{"formula": "Ag3GaIn3Sb", "sg": "Pm", "xc": "PET-MAD-S 1.6 (machine-learned potential)", "mean atomic volume [Å3/atom]": 22.8}
{"formula": "C3N3Ta5Ti", "sg": "Imm2", "xc": "PET-OMat-S (machine-learned potential)", "mean atomic volume [Å3/atom]": 11.8}
{"formula": "Co2NiRuSi8", "sg": "C2/m", "case": "biaxially strained by +2% in the (100) plane", "xc": "PET-OMat-S (machine-learned potential)", "mean atomic volume [Å3/atom]": 13.9}
{"formula": "Sc2InN3", "sg": "C2/m", "case": "C2/m order with 39% unlike pairs", "xc": "SevenNet-l3i5 (machine-learned potential)", "mean atomic volume [Å3/atom]": 12.1}
{"formula": "NaCuS", "sg": "P4/nmm", "xc": "LDA", "mean atomic volume [Å3/atom]": 15.6}
{"formula": "Al2Si2Sr", "sg": "P-3m1", "xc": "CHGNet 0.3.0 (machine-learned potential)", "mean atomic volume [Å3/atom]": 23.0}
{"formula": "hafnium(IV) oxide", "sg": "P42/nmc", "xc": "PET-OMat-S+D3(BJ) (machine-learned potential)", "mean atomic volume [Å3/atom]": 11.0, "observed": "HfO2 (P21/c): volume 11.53 Å³/atom (diffraction)"}
{"formula": "C2SiW", "sg": "P-4m2", "xc": "PBE", "mean atomic volume [Å3/atom]": 11.9}
{"formula": "gallium monophosphide", "sg": "R-3m", "case": "biaxially strained by +2.4% in the (0001) plane", "xc": "PBE", "mean atomic volume [Å3/atom]": 22.3, "observed": "unstrained GaP (F-43m): volume 20.24 Å³/atom (diffraction)"}
{"formula": "zinc-blende GaSb", "sg": "F-43m", "case": "at 3 GPa", "xc": "PBEsol", "mean atomic volume [Å3/atom]": 27.1}
{"formula": "KYAg8", "sg": "C2/m", "case": "-1.5% biaxial strain in the (001) plane", "xc": "PBE", "mean atomic volume [Å3/atom]": 22.8}
{"formula": "AgIn", "sg": "P-6m2", "case": "biaxially strained by +1% in the (11-20) plane", "xc": "MACE-MPA-0 (machine-learned potential)", "mean atomic volume [Å3/atom]": 21.3}